IrLaSbO$_6$ [P312], -4.5% biaxial strain in the (0001) plane by HSE12s → computed band gap 0.00 eV
MgEuSb [I4/mmm] by hybrid DFT (HSE06) → computed band gap 0.00 eV
RhThAs [F$\bar{4}$3m], on the lattice of ThRhSb by r²SCAN+SOC → computed band gap 0.29 eV
ordered ZrS$_{1.5}$Se$_{0.5}$ [Fmm2], at 4 GPa by vdW-DF → computed band gap 0.00 eV
RbAg2PS4 [I-42m], on the lattice of KAg2PS4 by HSE06@PBE → computed band gap 2.39 eV
Sn$_2$Al$_2$Co [C2/m] by hybrid DFT (HSE06) → computed band gap 0.00 eV
Ga2GeN [P63/mmc], at 12 GPa by LDA (VWN) → computed band gap 0.00 eV
ScB$_2$C [Pmma] by mBEEF → computed band gap 0.00 eV
Ba3SrTa2O9 [P63/m], at 3 GPa by hybrid DFT (HSE06) → computed band gap 5.76 eV
BiInCs$_2$I$_6$ [Fm$\bar{3}$m] by evGW0@r²SCAN → computed band gap 0.98 eV
C$_2$Br$_3$N [P2$_1$/c], at 1.5 GPa by GW (G0W0 from r²SCAN) → computed band gap 5.87 eV
Co$_4$PdPt$_3$ [P4mm], spins ferromagnetic by HSEsol → computed band gap 0.00 eV
MnHf$_2$S$_4$ [C2/m] by hybrid DFT (HSE06) → computed band gap 0.00 eV
GaIn$_3$TeSe$_2$S [P2/m] by HSE06+D3 → computed band gap 1.19 eV
alpha-zinc pyrovanadate, at 4.5 GPa by DFT (PBEsol) → computed band gap 1.83 eV
ZrHf$_4$STe$_9$ [Cm] by hybrid DFT (HSE06) → computed band gap 0.00 eV
In4GaN5 [I-4], -1.2% biaxial strain in the (001) plane by hybrid DFT (HSE06) → computed band gap 0.90 eV [experimental value: Ga0.2In0.8N (alloy, P63mc): band gap 0.98 eV (film, 10 K, photoluminescence)]
Rh$_8$RuOs [P2/m], -1% biaxial strain in the (100) plane by DFT-LDA → computed band gap 0.00 eV
Cu$_3$AsS$_3$Se [Cm], -1.5% biaxial strain in the (010) plane by MS-PBEl → computed band gap 0.00 eV
Ba$_4$N$_2$S [Fd$\bar{3}$m] by hybrid DFT (HSE06) → computed band gap 1.51 eV
NiMnCl$_6$ [P$\bar{3}$1m] by PBE0 → computed band gap 2.59 eV
YAuOS [Cmme], on the lattice of LaAuOS by GW (G0W0 from HSE06) → computed band gap 1.17 eV
Sr2CaMgCu4Sb4 [C2/m], +0.5% biaxial strain in the (001) plane by DFT (PBEsol) → computed band gap 0.00 eV
Rh$_3$IrCaSr [R3m], +2% biaxial strain in the (11-20) plane by PBEsol+DMFT → computed band gap 0.00 eV